Computed values

We ran DFT-PBEsol on a (001)-oriented surface of Pb<sub>3</sub>SeTe<sub>2</sub> in Immm (13.4 Å film) and found that its calculated band gap is 0.31 eV. We ran HSEsol on the (11-20) surface of CsAcS2 in R-3m (6.6 Å film) and found that its calculated band gap is 2.54 eV. When a (010) film of Pt<sub>5</sub>In (about 12 Å thick, with Ni for the outermost Pt) is calculated with DFT-PBEsol, the calculated band gap is 0.00 eV. When Cs<sub>3</sub>RbGe<sub>2</sub>Cl<sub>6</sub>Br<sub>2</sub> in Amm2 is calculated with rSCAN, the calculated band gap is 1.90 eV. When a (100)-oriented surface of Sc<sub>4</sub>RuCo in I422 (6.3 Å film) is calculated with r²SCAN+rVV10, the calculated band gap is 0.00 eV. When a sheet of zirconium tungstate in P-3m1 (2 layers) is calculated with HSE06+D3(BJ), the calculated band gap is 4.90 eV. In the lab, bulk ZrW2O8 (P213) shows a band gap of 4.0 eV. When beta-cristobalite silicon(IV) oxide in I-42d is calculated with DFT-HSE06, the calculated band gap is 7.59 eV. In the lab, SiO2 (quartz, P3121) shows a band gap of 9.0 eV (approximate). We ran rVV10 on a sheet of InGeS3 in C2/m (2 layers) and found that its calculated band gap is 0.82 eV. We ran DFT-HSE06 on CdMgHgZnS<sub>4</sub> in C2 and found that its calculated band gap is 2.35 eV. When Hf<sub>3</sub>CoGe<sub>2</sub> in Pnma is calculated with HSEsol, the calculated band gap is 0.00 eV. When the (010) surface of ZnInGeAs3 in Cm (8.2 Å film) is calculated with DFT-r2SCAN, the calculated band gap is 0.69 eV. We ran DFT-HSE06 on a (010)-oriented surface of BaN<sub>3</sub>Cl in P2<sub>1</sub>/m (8.9 Å film) and found that its calculated band gap is 5.38 eV. We ran DFT (LDA) on Sc2Pd2Pb in P4/mbm and found that its calculated band gap is 0.00 eV. When Ir<sub>4</sub>CoRu<sub>4</sub> in Imm2 is calculated with DFT-HSE06, the calculated band gap is 0.00 eV. We ran vdW-DF-cx on Fr<sub>2</sub>RbNbTe<sub>4</sub> in I-42m and found that its calculated band gap is 1.27 eV. When WC-type molybdenum monocarbide is calculated with PBEsol+DMFT, the calculated band gap is 0.00 eV. In experiments on MoC (NaCl type, Fm-3m), the band gap is 0 eV (a metal, no gap). We ran DFT-HSE06 on HgZn<sub>3</sub>SSe<sub>3</sub> in Cm and found that its calculated band gap is 1.54 eV. We ran DFT-HSE06 on YLuO<sub>3</sub> in R3c and found that its calculated band gap is 6.03 eV. When In2AlTe4 in I-42m is calculated with AM05 (remark: doubtful: it relaxed to a cell whose proportions differ from the given one's by over 8%), the calculated band gap is 0.00 eV. We ran HSEsol on Zr<sub>4</sub>Ru in I4/m and found that its calculated band gap is 0.00 eV. We ran WC on FePt2 in I4/mmm and found that its calculated band gap is 0.00 eV. We ran HSE12s+SOC on a (100)-oriented surface of FrLiPo in P4/nmm (15.4 Å film) and found that its calculated band gap is 1.18 eV. We ran HSEsol on a (110)-oriented surface of aluminium monoxycarbide in I-42d (9.4 Å film) and found that its calculated band gap is 2.14 eV. When a (101)-oriented surface of Au<sub>4</sub>Cu in I4/mmm (11.3 Å film) is calculated with SOGGA, the calculated band gap is 0.00 eV.